Simulation summary

At the RPBE level, manganese aluminum (Pm-3m, #221) (remark: not the ground state; doubtful) shows an electronic density of states near the Fermi level (within about 0.4 eV) of 1.568 states/eV per atom.

According to PBE, MnFeCo (Fmm2) has a mean atomic volume of 10.8 Å^3/atom.

According to PBE, lonsdaleite (carbon) has a calculated smallest direct gap of 4.958 eV. In experiments on C (diamond, Fd-3m), the smallest direct gap is 7.4 eV (300 K).

According to MACE-MPA-0 (machine-learned potential), CuMnSeTe (Cm) has a bulk elastic modulus of 63 GPa.

At the PBEsol level, La3ReO8 (Cmcm, #63) shows a mean atomic volume of 13.8 Å^3/atom. As measured, La3ReO8 (P21/m) has a volume of 13.90 Å³/atom (diffraction).

According to B3LYP, BAl3As4 (Pm) has a calculated VBM–CBM gap of 1.80 eV.

At the PBE level, Ca2TiSnO6 (I4/m, #87) (remark: without LO-TO splitting) shows a highest Γ-point phonon frequency of 771 cm-1.

At the PW91 level, Ag (Fm-3m) shows an electronic density of states near the Fermi level (within about 0.2 eV) of 0.270 states/eV per atom and a Fermi-surface average of vF of 14.26 10⁵ m/s.

According to r²SCAN, Ga6P2As3Sb (Cm, #8) (+6.75% shear, axes [100] and [010]) has a strain energy per atom of 13.11 meV/atom and a shear stress of 2.703 GPa.

At the RPBE level, MgZnCl4 (Cmmm, #65) (remark: without LO-TO splitting) shows a highest Γ-point phonon frequency of 332 cm-1.

According to WC, β-ZrSi (Cmcm) (remark: doubtful: it includes the strain energy of another functional's geometry) has an energy relative to the Pnma phase of 0.16 meV/atom.

At the PBEsol level, a nanosheet of stannous selenide (biaxial in-plane strain ε = +2%) shows a mean distance to the closest neighbouring atom of 2.685 Å, a thickness between the outermost atoms of 2.697 Å, a shortest bond length from Sn to its first coordination sphere of 2.685 Å and a longest Sn–neighbour distance in the first coordination sphere of 3.207 Å.